crystal & space group & system & experimental value & method & remark & result \\
\hline
Ca3Gd2In2Sb6 & No. 55 & - & - & PBE+U & - & largest local magnetic moment (spin contribution) 6.940 Bohr magnetons \\
AlB2-type HfB2 & P6/mmm & +1.6% biaxial strain in the (0001) plane & - & GGA-PBEsol & - & DOS within ~0.2 eV of E_F 0.107 states/eV per atom; E_strain 9.148 meV/atom; direction-averaged in-plane stress σ_ip (positive for tension) 9.234 GPa \\
CaMnSO2 & No. 123 & at a pressure of 4 GPa & - & LDA & - & volumetric strain -2.679 % \\
BaGa2As2 & P21/c & +2.4% biaxial strain in the (001) plane, other dimensions held & - & PET-OMat-S (machine-learned potential) & - & E_strain 7.622 meV/atom; direction-averaged in-plane stress σ_ip (positive for tension) 1.778 GPa \\
AuLuSSe & No. 160 & - & - & PBE+D3 & doubtful: it includes the strain energy of another functional's geometry & formation energy from the elements -1.00 eV atom⁻¹ \\
ScFeGe & No. 189 & - & ordered moment = 0.53 μB (for Fe, at 4 K, by neutron diffraction, on a single crystal) & GGA-PBEsol & - & DOS within ~0.2 eV of E_F 1.053 states/eV per atom; spin polarisation in the vicinity of the Fermi level -49.60 %; largest local magnetic moment (spin contribution) 1.942 Bohr magnetons \\
Co3Ni3Cd2N2 & Pmmm & +4.5% uniaxial strain along [100], other dimensions held & - & GGA-PBE & - & DOS within ~0.2 eV of E_F 0.873 states/eV per atom; spin polarisation in the vicinity of the Fermi level -56.13 %; largest local magnetic moment (spin contribution) 1.175 Bohr magnetons \\
Cs2AgSbBr6 double perovskite & Fm-3m & - & - & GGA-PBEsol & - & directional harmonic mean hole mass ⟨1/m_h*⟩⁻¹ 0.312 m_e \\
CaF2-type nickel disilicide & - & - & volume = 13.17 Å³/atom (diffraction) & rSCAN & - & atomic volume 13.0 Å³ per atom \\
TaNb3S8 & R3m & - & - & PBE+D3(BJ) & - & atomic volume 18.6 Å³ per atom \\
Ba2Zr6BCl17 & No. 87 & -2.4% (110) biaxial strain & - & PET-MAD-S 1.6 (machine-learned potential) & - & E_strain 6.020 meV/atom; direction-averaged in-plane stress σ_ip (positive for tension) -1.566 GPa \\
α-cobalt & No. 194 & - & ordered moment = 1.71 μB (powder, for Co) & r²SCAN & - & DOS within ~0.2 eV of E_F 0.784 states/eV per atom; Fermi velocity averaged over the Fermi surface 3.591 10⁵ m/s; spin polarisation in the vicinity of the Fermi level -69.15 %; largest local magnetic moment (spin contribution) 1.771 Bohr magnetons \\